Simulation summary

According to PET-OMat-S+D3(BJ) (machine-learned potential), half-Heusler lithium zinc arsenide ((001) plane strained biaxially by -1%) has an average κL at room temperature of 9.176 W/m-K, a κL perpendicular to c at room temperature of 9.111 W/m-K, a c-axis lattice thermal conductivity at room temperature of 9.305 W/m-K and an average lattice thermal conductivity of the isotopically pure crystal at room temperature of 9.414 W/m-K.
According to MACE-MPA-0 (machine-learned potential), RuWSi in F-43m, cubic has a frequency of the lowest Γ-point optical mode (negative values denote imaginary frequencies) of 204.7 cm^-1.
At the r2SCAN level, NbTa2N3 in P-6, hexagonal shows a bulk modulus of 313 GPa.
At the GFN1-xTB (tight binding) level, cubic aluminum phosphide (at p = 2 GPa) shows an atomic volume of 20.9 Å³ per atom.
According to r2SCAN, TaNbC2 in P4/nmm, tetragonal has a C33 of 708.8 GPa, a C44 of 183.6 GPa, a νH of 0.226, a longitudinal sound speed in the polycrystalline material of 7.464 km/s, an isotropic aggregate VS of 4.439 km/s and a Debye temperature ΘD from the average sound velocity of 654.4 K.
According to revPBE, NbWC in P4/nmm has a density of electronic states g(E) within roughly 0.2 eV on either side of the Fermi level of 0.510 states/eV per atom.
According to HSE06@PBE, zinc-blende InP in F-43m has a calculated band gap Eg of 1.32 eV. When it is measured, the band gap is 1.35 eV (300 K).
At the PBEsol level, Mg2BaAs2 in P-3m1, trigonal (keeping the BaMg2Sb2 lattice) shows an avg. NN distance rNN of 2.932 angstrom and an As-site bond length averaged over the 4 nearest neighbours of 2.850 angstrom.
At the PET-OMAD-S (machine-learned potential) level, D022 tantalum trialuminide shows a bulk modulus of 125 GPa.
According to LDA, rock-salt cesium fluoride has a calculated band gap Eg of 5.42 eV. Measurements on it find a band gap of 9.9 eV (rocksalt).
At the PBEsol level, B1 titanium carbide (at p = 9 GPa) shows an atomic volume of 9.6 Å³ per atom. Measurements on TiC (Fm-3m) at ambient pressure find a volume of 10.13 Å³/atom (diffraction).
According to rev-vdW-DF2, Ta2HfC3 in P-3m1, trigonal has a density of electronic states g(E) within roughly 0.2 eV on either side of the Fermi level of 0.263 states/eV per atom.
At the AM05 level, sodium chloride shows a conduction-band effective mass of 0.40 m_0.
At the LDA level, potassium in Im-3m, cubic (uniaxially strained by -1% along [110]) shows an atomic volume of 58.5 Å³ per atom. Measurements on unstrained K (Im-3m) find a volume of 72.23 Å³/atom (78 K, diffraction).
At the PBEsol level, Al3P2Sb in I-4m2, tetragonal shows a frequency of the lowest Γ-point optical mode (negative values denote imaginary frequencies) of 77.27 cm^-1, an average κL at room temperature of 25.25 W/m-K, a κL perpendicular to c at room temperature of 30.51 W/m-K and an average lattice thermal conductivity of the isotopically pure crystal at room temperature of 25.55 W/m-K.
At the PET-OMAD-S (machine-learned potential) level, γ-TiAl in P4/mmm (-0.8% uniaxial strain along [110]) shows an atomic volume of 15.7 Å³ per atom.
At the GFN1-xTB (tight binding) level, zinc-blende AlAs in F-43m (at 6 GPa) shows an atomic volume of 20.2 Å³ per atom. As measured, AlAs (F-43m) at ambient pressure has a volume of 22.67 Å³/atom (diffraction).
At the r2SCAN level, NiAs-type IrSn in P63/mmc (-1.6% biaxial strain in the (0001) plane) shows a basal-plane ρλ of 9.796 10⁻¹⁶ Ω m², a ρ0 × λ (∥ c) of 15.01 10⁻¹⁶ Ω m², an E_strained − E_unstrained of 8.262 meV atom⁻¹ and an average in-plane normal stress (+ tensile, − compressive) of -4.318 GPa.
According to r2SCAN, AlIrTi2 in P4/mmm, tetragonal has a calculated band gap Eg of 0.00 eV.
According to vdW-DF-cx, C49-titanium disilicide has a density of electronic states g(E) within roughly 0.2 eV on either side of the Fermi level of 0.266 states/eV per atom.
At the vdW-DF2 level, rock-salt zirconium nitride in Fm-3m, cubic (uniaxially strained by +1.5% along [110]) shows an atomic volume of 13.0 Å³ per atom. In the lab, unstrained ZrN (Fm-3m) shows a volume of 11.99 Å³/atom (diffraction).
According to rev-vdW-DF2, boron nitride in Fmm2, orthorhombic has a calculated band gap Eg of 3.37 eV. When BN (phase not stated) is measured, the band gap is 6.4 eV (300 K, indirect).
According to PET-MAD-S 1.6 (machine-learned potential), calcite-type zinc carbonate has an average κL at room temperature of 4.745 W/m-K, a κL perpendicular to c at room temperature of 4.597 W/m-K, a c-axis lattice thermal conductivity at room temperature of 5.040 W/m-K and an average lattice thermal conductivity of the isotopically pure crystal at room temperature of 4.816 W/m-K. Experiment gives it a thermal conductivity of 3.31 W/(m K) (polycrystal, 99% dense, 308 K, measured on a machined disk), a thermal conductivity of 2.56 W/(m K) (smithsonite, 298 K) and a thermal conductivity of 3.47 W/(m K) (polycrystal, 308 K, Birch-type apparatus on machined disks).
At the PBEsol0 level, rock-salt lead telluride ((001) plane strained biaxially by +0.5%) shows a calculated minimum direct band gap of 1.545 eV. Experimentally, unstrained PbTe (rocksalt, Fm-3m) has a smallest direct gap of 0.32 eV (300 K).
According to r2SCAN, δ-SnAu in P63/mmc, hexagonal has a basal-plane ρλ of 10.51 10⁻¹⁶ Ω m² and a ρ0 × λ (∥ c) of 12.23 10⁻¹⁶ Ω m².
At the HSE06 level, rock-salt calcium telluride (-3% biaxial strain parallel to (111), zero out-of-plane strain) shows a calculated minimum direct band gap of 3.278 eV.
According to LDA, wurtzite CdTe in P63mc has a calculated band gap Eg of 0.76 eV. As measured, CdTe (P63mc) has a band gap of 1.47 eV (film, UV-Vis absorption).
According to PET-OMat-S (machine-learned potential), ScInN2 in P4/mmm (at 12 GPa) has an atomic volume of 11.6 Å³ per atom.
According to revTPSS, ZrAlCN in R3m, rhombohedral (remark: doubtful: it includes the strain energy of another functional's geometry) has a heat of formation of -0.88 eV/atom.
According to PBE, omega-phase titanium has a density of electronic states g(E) within roughly 0.2 eV on either side of the Fermi level of 0.970 states/eV per atom and an average vF of 2.150 10⁵ m/s.
At the LDA level, Ni2YP2 in I4/mmm, tetragonal shows a heat of formation of -1.15 eV/atom.
According to r2SCAN+rVV10, magnesium oxide ((110) plane strained biaxially by +1%) has an E_strained − E_unstrained of 1.981 meV atom⁻¹ and an average in-plane normal stress (+ tensile, − compressive) of 4.035 GPa.